DFT results

## Ga2 Se4 Te1 (I4/m, #87), uniaxial strain ε = +1% along [001]
CAM-B3LYP results
calculated smallest direct gap: 5.020 eV
energy relative to the unstrained cell: 0.537 meV/atom
uniaxial stress, positive in tension: 0.735 GPa

## Co1 Mn2 Pd9 (I4/mmm, #139), I4/mmm site ordering, fraction of unlike pairs = 67%
DFT (PBEsol) results
density: 11.05 g/cm³
mean distance to the nearest neighbour: 2.699 Å
lattice constant a: 5.418 Å
lattice constant c: 23.07 Å

## CsRbMnCl4Br2 (I-4m2), on the lattice of CsKMnCl4Br2
revTPSS results
magnetic moment: 0.3 μB/atom

## Pt1 Zn1 (Pmmn, #59)
DFT (r2SCAN) results
volume: 15 Å³/atom
experiment: Pt1 Zn1 (P4/mmm): volume 14.40 Å³/atom (diffraction)

## CeIrSn3 (I4mm)
DFT (r2SCAN) results
density of states within about 0.2 eV of the Fermi level: 1.592 states/eV per atom
spin polarisation near the Fermi level: 79.99 %
largest spin moment on one atom: 0.896 μB

## Al1 Au1 Mn1 Ni1 (Pmmm, #47)
hybrid DFT (HSE06) results
remark: not the ground state; doubtful: it relaxed to a cell whose proportions differ from the given one's by over 8%
calculated band gap: 0.0 eV

## Hf1 O3 (Cmcm, #63), biaxial ε_∥ = +0.5%, (010) plane
rev-vdW-DF2 results
electron effective mass: 1.02 m_e

## Al2 As1 In1 P2 (P3m1, #156), cell parameters taken from GaAl₂P₂As
hybrid DFT (HSE06) results
calculated smallest direct gap: 1.676 eV
hole mass (harmonic mean over directions): 0.316 m_e

## Li1 O6 Pb2 V1 (R3, #146)
AM05 results
remark: doubtful: it includes the strain energy of another functional's geometry
formation energy: -1.7 eV/atom

## Cu1 Dy1 Pb1 (F4̄3m, #216)
DFT (PBEsol) results
elastic Debye temperature: 203.9 K

## TiSnTaS6 (P3m1)
r2SCAN+D3(BJ) results
volume: 20 Å³/atom

## Nb2 Se8 Ta1 W1 (Pmm2, #25)
OFR2 results
density of states within about 0.4 eV of the Fermi level: 0.568 states/eV per atom